{"compound": "rubidium rhodium neptunium sulfide RbRhNpS3", "space_group": "#11", "method": "r2SCAN+rVV10", "band centre from the Fermi level (filled shells, Np 5f) [eV]": -0.91, "electrons per atom (filled shells, S 3p)": 4.5, "band centre from the Fermi level (filled shells, S 3p) [eV]": -3.50}
{"compound": "Mg4In2Sn3", "space_group": "P-1", "method": "DFT-r2SCAN", "elastic constant (C44) [GPa]": 12.4, "elastic constant (C55) [GPa]": 18.6, "elastic constant (C66) [GPa]": 18.0, "elastic constant (C14) [GPa]": -0.2, "elastic constant (C15) [GPa]": -0.6, "elastic constant (C16) [GPa]": -0.4}
{"compound": "Ga2SiS", "space_group": "#122", "method": "r2SCAN shifted to the HSE06 gap", "refractive index at 589 nm (across c)": 3.55, "refractive index at 589 nm (along c)": 3.79}
{"compound": "YHfRu2", "space_group": "P4/mmm", "method": "DFT-r2SCAN", "unscreened plasma energy of free electrons [eV]": 6.00, "least unscreened plasma energy over polarisations [eV]": 5.86, "lowest plasmon [eV]": 12.35, "sunlight absorbed by an opaque piece [%]": 45, "daylight through a 10 nm film [%]": 28, "width of hyperbolic range [eV]": 0.00}
{"compound": "potassium tantalum sulfide K3Ta2S11", "space_group": "#15", "method": "r2SCAN+rVV10", "volume [Å³ per atom]": 25.8, "lab value": "volume 25.98 Å³/atom (diffraction)"}
{"compound": "V4O5(AsO4)2", "space_group": "#1", "method": "DFT-r2SCAN", "mean Bader charge (V) [e]": 2.19, "mean Bader charge (As) [e]": 2.86, "mean Bader charge (O) [e]": -1.11}
{"compound": "platinum aluminum antimonide Pt5AlSb", "space_group": "#123", "method": "DFT-r2SCAN", "formation energy [eV per atom]": -0.57}
{"compound": "Zr2RhZn intermetallic", "space_group": "#123", "method": "DFT-r2SCAN", "reflectance (450 nm) [%]": 45, "reflectance (550 nm) [%]": 54, "reflectance (633 nm) [%]": 60, "reflectance (650 nm) [%]": 60}